First-principles data

r²SCAN+D4 gives H$_{3}$PO$_{4}$ [Cm] a mean atomic volume of 9 Å3/atom. Experimentally, H3PO4 (P212121) has a volume of 8.90 Å³/atom (295 K, diffraction). PBEsol predicts that K$_{4}$Zn$_{4}$As$_{2}$BiSb [I4mm] has a mean atomic volume of 26 Å3/atom. LDA gives Cd$_{2}$SnCuO$_{4}$ [Imm2] (remark: doubtful: it relaxed to a cell whose proportions differ from the given one's by over 8%) a mean atomic volume of 13 Å3/atom. PET-OMat-S (machine-learned potential) gives W$_{2}$S$_{3}$ [P2$_{1}$/m] (+0.5% biaxial strain in the (001) plane) a mean atomic volume of 17 Å3/atom. r2SCAN gives ZnNbVO$_{6}$ [Cm] (-1% uniaxial strain along [100]) a mean atomic volume of 12 Å3/atom. PET-OMAD-S (machine-learned potential) predicts that ordered Mg$_{0.25}$Hg$_{0.5}$Zn$_{0.25}$Te [Pmm2] has a mean atomic volume of 33 Å3/atom. PBEsol+D3 gives SiI$_{3}$ [R$\bar{3}$] a mean atomic volume of 38 Å3/atom. As measured, SiI3 (R-3) has a volume of 40.90 Å³/atom (173 K, diffraction). PET-OMat-S (machine-learned potential) predicts that MoMnAs [P4/nmm] has a mean atomic volume of 16 Å3/atom. PET-MAD-S 1.6 (machine-learned potential) predicts that NaAu$_{3}$ZrTe$_{4}$ [P$\bar{4}$2m] (-2.4% biaxial strain in the (100) plane) has a mean atomic volume of 30 Å3/atom. r2SCAN predicts that Ga$_{7}$P$_{2}$Bi$_{2}$Sb$_{3}$ [R3m] (at 8 GPa) has a mean atomic volume of 24 Å3/atom. PET-MAD-S 1.6 (machine-learned potential) predicts that Sb$_{4}$GaP$_{3}$As$_{2}$ [Cm] has a mean atomic volume of 24 Å3/atom. HSE06+D3(BJ) predicts that In$_{3}$Se$_{4}$ [R$\bar{3}$m] (-3.6% uniaxial strain along [1-100]) has a mean atomic volume of 24 Å3/atom. PBEsol predicts that Cd$_{2}$AlNS$_{2}$ [Cmc2$_{1}$] has a mean atomic volume of 19 Å3/atom. MACE-MPA-0 (machine-learned potential) predicts that Pd$_{3}$S [Cmcm] (-2% biaxial strain in the (010) plane) has a mean atomic volume of 16 Å3/atom. PET-OMat-S (machine-learned potential) predicts that CuFeBi [P4/nmm] (-0.8% uniaxial strain along [001]) has a mean atomic volume of 18 Å3/atom. r2SCAN gives Ta$_{3}$Co$_{2}$Cu$_{3}$ [P$\bar{6}$2m] a mean atomic volume of 14 Å3/atom. r²SCAN+D3(BJ) predicts that C$_{18}$H$_{12}$CuS$_{12}$ [P$\bar{1}$] (+0.75% biaxial strain in the (010) plane) has a mean atomic volume of 13 Å3/atom. As measured, unstrained C18H12CuS12 (P-1) has a volume of 12.90 Å³/atom (293 K, diffraction). rVV10 predicts that CCl$_{3}$F$_{3}$Si [C2/m] (at 1.5 GPa) has a mean atomic volume of 18 Å3/atom. In experiments on CCl3F3Si (C2/m) at ambient pressure, the volume is 21.24 Å³/atom (diffraction). HSE06 predicts that Ta$_{3}$W$_{3}$Ti$_{2}$ [Immm] (at 12 GPa) has a mean atomic volume of 16 Å3/atom. PBEsol predicts that L12 Fe$_{3}$Ga (-1.5% uniaxial strain along [111]) has a mean atomic volume of 12 Å3/atom. In the lab, unstrained Fe3Ga (Pm-3m) shows a volume of 12.45 Å³/atom (diffraction). HSE06 predicts that Ti$_{6}$CoBi [Pm$\bar{3}$] (at 6 GPa) has a mean atomic volume of 16 Å3/atom. LDA gives TiAl$_{7}$ [Fm$\bar{3}$m] (+2% biaxial strain in the (001) plane) a mean atomic volume of 16 Å3/atom. PBEsol gives Co$_{2}$NiAl$_{4}$ [R$\bar{3}$m] a mean atomic volume of 13 Å3/atom. rev-vdW-DF2 gives As$_{2}$SeOBr$_{2}$ [Pm] a mean atomic volume of 24 Å3/atom. HSE06 predicts that Nb11Mo [Immm] has a mean atomic volume of 18 Å3/atom. r²SCAN+rVV10 predicts that MnFe$_{2}$B$_{4}$ [Immm] (remark: doubtful) has a mean atomic volume of 8 Å3/atom. r2SCAN predicts that SrAuNiBiSb [P4/nmm] has a mean atomic volume of 24 Å3/atom. r2SCAN gives V$_{2}$PdAuS$_{4}$ [P312] (-0.5% uniaxial strain along [0001]) a mean atomic volume of 16 Å3/atom. PBEsol predicts that CrPd$_{8}$ [I4/mmm] (no spin) has a mean atomic volume of 14 Å3/atom. r²SCAN+D3(BJ) gives C$_{7}$H$_{6}$ClNO$_{4}$S [P$\bar{1}$] (-1.5% uniaxial strain along [001]) a mean atomic volume of 11 Å3/atom. In experiments on unstrained C7H6ClNO4S (P-1), the volume is 11.39 Å³/atom (298 K, diffraction). PET-MAD-S 1.6 (machine-learned potential) predicts that Bi$_{3}$SbS$_{3}$ [P2$_{1}$/m] (+1% biaxial strain in the (100) plane) has a mean atomic volume of 31 Å3/atom. PET-OMAD-S (machine-learned potential) gives Ag$_{3}$Pd$_{2}$Sn [C2] (at 2.5 GPa) a mean atomic volume of 16 Å3/atom.